G0W0 with spin-orbit coupling gives MgAl2SiAs4 (Pmc2_1) a calculated band gap of 2.46 eV.
r2SCAN gives Ga2S3 (Imm2) a cell volume per atom of 22.0 A^3/atom. Measurements on Ga2S3 (Cc) find a volume of 21.34 Å³/atom (294 K, diffraction).
r2SCAN+U gives Nd2WO6 (P2_12_12_1) an enthalpy of formation of -3.22 eV per atom. When Nd2WO6 (C2/c) is measured, the formation enthalpy is -3.26 eV/atom.
phonons at Γ and the response to a field (r2SCAN+rVV10) predicts that PdAu2Si2Se6 (Pbam) (temperature: 900, bands: hse06, carriers: holes, doping: 19) has a static dielectric constant used in AMSET of 8.3 and an effective polar-mode energy Epo of 30 meV.
r2SCAN predicts that Gd3BiMnTi3O14 (R-3m) has an enthalpy of formation of -3.11 eV per atom.
HSE06 predicts that CoSbSe (Pbca) has a calculated minimum vertical gap between the valence and conduction bands of 1.12 eV.
r2SCAN predicts that NaBa4Be2Zr2B6O18Cl3 (P4_2nm) has an ε(0) of 11.0.
r2SCAN+rVV10 predicts that InSbSi2Te6 (R3) (temperature: 300) has a r2SCAN-BTE phonon thermal conductivity at 300 K, maximised over all directions of 2.27 W/m·K, an isotropic average of the lattice thermal conductivity tensor at 300 K without isotopic disorder (phonon Boltzmann equation, r2SCAN meta-GGA) of 1.75 W/m·K, a four-phonon scattering fraction for heat-carrying modes at 300 K from the Boltzmann transport equation with r2SCAN of 5.5 %, a phonon MFP at 50% of cumulative κL at 300 K from the Boltzmann transport equation with r2SCAN of 46.7 nm, a BTE-calculated LTC along the a axis at 300 K using r2SCAN of 2.27 W/m·K and a lattice thermal conductivity along the b axis at 300 K (BTE, r2SCAN) of 2.27 W/m·K.
r2SCAN predicts that CsNb2O6 (Fd-3m) has a bulk modulus of 104 GPa.
r2SCAN gives La2Ti2O5S2 (I4/mmm) (gap: HSE06, wavelength: 589, thickness: 500) a calculated EP at the smallest direct gap of 0.01 eV.
HSEsol, of the electrons alone, at long wavelengths gives B8 MgTe a birefringence δ of 0.018 and a refraction index of 2.790.
r2SCAN gives the (116) LuY2Au6 surface (I4/mmm) a γ_surf of 1.22 J/m².